First-principles data

Within PBEsol+D3(BJ), trigonal SrGaPO [P3m1] is found to have a volume of 19.0 Å³/atom.

orthorhombic Ca3SiF2 [Cmcm] was studied in r2SCAN, where its static dielectric constant equals 22.2.

hexagonal In3V2NiSe6 [P-62m] was studied in LDA, where its magnetic moment equals 0.00 μB/atom.

monoclinic Ti4BO [P2/m] was studied in HSE06, where its calculated band gap equals 0.00 eV.

orthorhombic LiZnP [Cmc21] was studied in PBEsol, where its highest zone-centre vibration of the computed cell equals 359.8 cm⁻¹.

rhombohedral ordered SnS0.25Se0.5Te0.25 [R3m] (at the lattice parameters of Pb4SSe2Te) was studied in HISS, where its calculated band gap equals 0.57 eV.

Within MACE-MPA-0 (machine-learned potential), tetragonal ScCu4ZnAl2 [P4/mmm] is found to have a shear modulus (Hill average) of 42.17 GPa, a Young's modulus (Hill average) of 111.5 GPa, an elastic constant C11 of 192.2 GPa, an elastic constant C12 of 41.78 GPa, an elastic constant C13 of 93.99 GPa and an elastic constant C33 of 110.3 GPa.

Within r2SCAN, SrPbTeO6 [P312] is found to have a formation energy of -1.65 eV/atom.

InGaNAs [Pm] was studied in r²SCAN+rVV10, where its density of states within about 0.2 eV of the Fermi level equals 0.143 states/eV per atom.

Within optB88-vdW, trigonal ordered TaSe0.75S1.25 [P3m1] (at the lattice parameters of Pd4Se3S5) is found to have a density of states within about 0.4 eV of the Fermi level of 0.684 states/eV per atom.

Within B3PW91, rhombohedral ordered Ga0.5Al0.5Sb [R3m] is found to have a calculated band gap of 1.23 eV.

cubic Lu2CuAu [Fm-3m] (at the lattice parameters of Y2CuAu) was studied in r2SCAN, where its density of states within about 0.2 eV of the Fermi level equals 0.534 states/eV per atom and its mean Fermi velocity equals 5.572 10⁵ m/s.

hexagonal CuS [P63mc] (+2.4% biaxial strain in (0001), no Poisson relaxation) was studied in PBEsol, where its density of states within about 0.4 eV of the Fermi level equals 0.810 states/eV per atom, its energy relative to the unstrained cell equals 12.15 meV/atom and its mean in-plane stress, positive in tension equals 4.514 GPa.

tetragonal ZnGa2S4 [P-42m] was studied in MACE-MPA-0 (machine-learned potential), where its volume equals 21.6 Å³/atom.

Si2CN4 [Aea2] (-1.2% uniaxial strain along [100]) was studied in r²SCAN+rVV10, where its energy relative to the unstrained cell equals 0.820 meV/atom and its uniaxial stress, positive in tension equals -1.671 GPa.

Within r²SCAN+D3(BJ), cubic Ba2LaSbO6 [Fm-3m] (at the lattice parameters of Ba2YSbO6) is found to have a static dielectric constant of 22.8. In experiments on unstrained Ba2LaSbO6 (R-3), the static permittivity is 15.8 (polycrystal, resonant modes of a filled microwave cavity).

K2LiIrH6 [P-3m1] was studied in r2SCAN, where its formation energy equals -0.53 eV/atom.

monoclinic Mg3Zn3SnO8 [C2/m] was studied in r2SCAN (remark: doubtful), where its hole mass (harmonic mean over directions) equals 0.837 m_e.

tetragonal Ta5Pd2 [I4/mmm] was studied in r2SCAN, where its lattice constant a equals 3.285 Å, its lattice constant c equals 22.15 Å, its density equals 15.53 g/cm³, its mean distance to the nearest neighbour equals 2.769 Å, its shortest distance from Pd to its first shell of neighbours equals 2.711 Å and its longest distance from Pd to its first shell of neighbours equals 3.285 Å.

Within PBEsol, B20 CoSi [P213] is found to have a volume of 10.5 Å³/atom.

tetragonal Pt2NiGa [P4/mmm] was studied in LDA, where its volume equals 13.3 Å³/atom.

trigonal Nb4Ti3Mo2 [P-3m1] was studied in PBEsol (remark: without LO-TO splitting), where its highest zone-center phonon equals 241 cm-1.

Within PBEsol, cubic Cs2RbIrH6 [Fm-3m] is found to have a bulk modulus of 24 GPa.

Within MACE-MPA-0 (machine-learned potential), tetragonal Ba2Y2LiAg3 [I4mm] is found to have a lowest optical phonon at the zone centre (negative if imaginary) of 39.36 cm⁻¹.

Ba4MgTe5 [R-3m] was studied in mBEEF, where its volume equals 40.4 Å³/atom.

W2Rh [Fd-3m] (on the lattice of Cr2Rh) was studied in HISS, where its calculated band gap equals 0.00 eV.

Within PBEsol, hexagonal Mo6As5P [P-62m] is found to have a volume of 15.5 Å³/atom.

hexagonal Zr3Cu2AuAl3 [P-62m] was studied in LDA, where its formation energy equals -0.52 eV/atom.

Within HSE06, trigonal Sc3As2Bi [P-3m1] is found to have a density of states within about 0.2 eV of the Fermi level of 0.195 states/eV per atom.

Within r2SCAN, trigonal Rb2LiAlF6 [P-3m1] ((11-20) in-plane biaxial strain of -3%) is found to have a volume of 14.0 Å³/atom.

Within HSE06+BSE, monoclinic CsHBrI [Pm] is found to have a binding energy of the lowest direct exciton of 1.081 eV, an energy of the lowest bright exciton of 3.775 eV and a refractive index at 589 nm with excitons of 1.956.

trigonal In3AlGa2Sb6 [P31m] was studied in r2SCAN, where its formation energy equals -0.21 eV/atom.